Simulation summary

r2SCAN predicts that SrAu$_{4}$S$_{3}$ in No. 10 has a computed minimum direct band gap of 1.00 eV.
r2SCAN gives BiOF in I-4 a computed minimum direct band gap of 3.83 eV. Experimentally, BiOF (P4/nmm) has a band gap of 3.4 eV.
HSE06 gives silver indium disulfide in No. 11 a computed minimum direct band gap of 1.99 eV. Measurements on AgInS2 (chalcopyrite, I-42d) find a band gap of 1.9 eV (298 K, low-temperature form).
HSE06 predicts that Cs$_{4}$Au$_{3}$Sn in No. 217 has a computed minimum direct band gap of 1.31 eV and a computed SOC-corrected band gap of 1.24 eV.
r2SCAN predicts that MgB$_{12}$H$_{9}$ in No. 1 has a computed minimum direct band gap of 3.59 eV.
r²SCAN+rVV10 gives In3AsS6 in C2 a computed minimum direct band gap of 1.38 eV.
HSE06 gives AlPO4 in Imm2 a computed minimum direct band gap of 5.94 eV.
HSE06 predicts that PbRuTeO$_{6}$ in No. 163 has a computed minimum direct band gap of 2.01 eV.
HSE06 predicts that barium monoselenide in No. 221 has a computed minimum direct band gap of 2.25 eV. In experiments on BaSe (NaCl type, Fm-3m), the smallest direct gap is 3.66 eV (single crystal, 2 K, direct gap at X point).
HSEsol predicts that defect chalcopyrite cadmium gallium telluride has a computed minimum direct band gap of 1.99 eV, a volumetric mass density of 5.75 g cm⁻³ and an energy relative to the most stable decomposition products of -17 meV atom⁻¹. In experiments on it, the density is 5.77 g/cm³ (defect chalcopyrite).
r²SCAN+rVV10 predicts that IrSbTe$_{4}$ in No. 1 has a computed minimum direct band gap of 0.27 eV.
HSE06 predicts that calciborite (calcium metaborate) in No. 56 has a computed minimum direct band gap of 7.93 eV.
HSE06+D3 gives tetragonal H4NdPd3 in P-421m (remark: 4f levels left out) a computed minimum direct band gap of 0.34 eV.
HSE06 predicts that InGeTe$_{3}$ in No. 162 has a computed minimum direct band gap of 1.30 eV and a computed SOC-corrected band gap of 0.77 eV.
HSE06 gives chalcopyrite zinc silicon diarsenide a computed minimum direct band gap of 1.77 eV. Experimentally, it has a smallest direct gap of 2.13 eV (300 K, A transition, electroreflectance).
r2SCAN gives Ba$_{3}$FeWN$_{5}$ in No. 62 a computed minimum direct band gap of 0.72 eV.
r²SCAN+U+rVV10 predicts that α-PbO2-type manganous fluoride has a computed minimum direct band gap of 3.78 eV. Experimentally, MnF2 (rutile, P42/mnm) has a band gap of 9.0 eV.
r²SCAN+U+rVV10 gives triclinic CrF8Ti in P-1 a computed minimum direct band gap of 1.46 eV.
HSE06 predicts that K2SrRu2O7 in I4/mmm has a computed minimum direct band gap of 1.87 eV.
r2SCAN predicts that RaRhCuH$_{6}$ in No. 19 has a computed minimum direct band gap of 0.77 eV.
HSE06 predicts that MgAs$_{2}$O$_{6}$ in No. 162 has a computed minimum direct band gap of 5.45 eV.
r²SCAN+U gives TiSnF$_{6}$ in No. 148 a computed minimum direct band gap of 2.87 eV.
HSE06 predicts that Ca$_{2}$CdO$_{3}$ in No. 139 has a computed minimum direct band gap of 3.64 eV and a computed SOC-corrected band gap of 3.04 eV.
r²SCAN+U+rVV10 predicts that BiCoGaO$_{6}$ in No. 163 has a computed minimum direct band gap of 0.76 eV.
HSE06+D3 gives Ti2OSe2 in I4/mmm a computed minimum direct band gap of 0.90 eV and a volumetric mass density of 5.05 g cm⁻³.
r2SCAN gives Sr2ZnI6 in P21/c a computed minimum direct band gap of 4.02 eV.
HSE06 predicts that CO2 in I-42d has a computed minimum direct band gap of 10.11 eV.
HSE06 predicts that CaBe4CN2 in P-3m1 has a computed minimum direct band gap of 1.62 eV.
r2SCAN gives Sr$_{2}$LaScO$_{5}$ in No. 113 a computed minimum direct band gap of 4.06 eV.
HSE06 predicts that yttrium vanadate in No. 125 has a computed minimum direct band gap of 3.76 eV. As measured, YVO4 (I41/amd) has a band gap of 3.78 eV (optical absorption).
r²SCAN+rVV10 gives Ti$_{2}$O$_{3}$(SO$_{4}$) in No. 12 a computed minimum direct band gap of 2.86 eV.
HSE06 gives Mg2V3S5 in C2/c a computed minimum direct band gap of 3.23 eV.